Calculated properties

gunningite (ZnSO$_{4}$·H$_{2}$O) | HSE06 | theoretical minimum direct energy gap: 6.63 eV
MgO$_{9}$Sr$_{3}$V$_{2}$ (P$\bar{3}$m1), compare: mixture | LDA | V$_{0}$ (LDA): 11.07 Å³/atom | E$_{f}$ (LDA): -3.122 eV per atom
orthorhombic BaCu$_{2}$S$_{2}$ | r²SCAN+rVV10 | mean atomic volume: 19 Å³/atom; vs experiment: volume = 19.67 Å³/atom (diffraction)
BaNiSi (Pnma) | r2SCAN | formation energy: -0.5 eV per atom